Simulation summary

crystal	space group	functional	remark	result	measured
rhombohedral AlNbN2	R-3m	r²SCAN	doubtful	mean Fermi velocity ⟨vF⟩ 4.896 10⁵ m/s	-
dhcp La	P63/mmc	GGA-PBE	doubtful	mean Fermi velocity ⟨vF⟩ 2.350 10⁵ m/s	-
trigonal InGaNSb	P3m1	r²SCAN	doubtful	mean Fermi velocity ⟨vF⟩ 4.513 10⁵ m/s	-
hcp Re	P63/mmc	r²SCAN	doubtful	mean Fermi velocity ⟨vF⟩ 5.353 10⁵ m/s	-
AgGaO2	P3m1	GGA-PBE	-	mean Fermi velocity ⟨vF⟩ 1.338 10⁵ m/s	-
CrB-type ZrSi	-	GGA-PBE	doubtful	mean Fermi velocity ⟨vF⟩ 4.863 10⁵ m/s	-
NiAs-type VP	-	GGA-PBEsol	doubtful	mean Fermi velocity ⟨vF⟩ 2.521 10⁵ m/s	-
rhombohedral InAlNSb	R3m	LDA	doubtful	mean Fermi velocity ⟨vF⟩ 4.008 10⁵ m/s	-
cubic CeS	Fm-3m	r2SCAN+D4	-	mean Fermi velocity ⟨vF⟩ 1.467 10⁵ m/s	-
L11 PtCu	R-3m	GGA-PBE	-	mean Fermi velocity ⟨vF⟩ 7.323 10⁵ m/s	-
L12 Fe3Ni	-	GGA-PBEsol	doubtful	mean Fermi velocity ⟨vF⟩ 2.471 10⁵ m/s	-
TiVMnFe	P4mm	AM05	-	mean Fermi velocity ⟨vF⟩ 3.486 10⁵ m/s	-
ZrTiN2	P-6m2	GGA-PBE	doubtful	mean Fermi velocity ⟨vF⟩ 4.235 10⁵ m/s	-
tetragonal CuSnO2	P4mm	rev-vdW-DF2	doubtful	mean Fermi velocity ⟨vF⟩ 3.658 10⁵ m/s	-
Co2FeAl	Fm-3m	GGA-PBEsol	-	mean Fermi velocity ⟨vF⟩ 5.891 10⁵ m/s; maximum local spin moment 2.683 μB	CoFe0.5Al0.5 (Pm-3m): ordered moment = 2.68 μB (film, 10 nm, for Fe, 300 K, XMCD sum rules)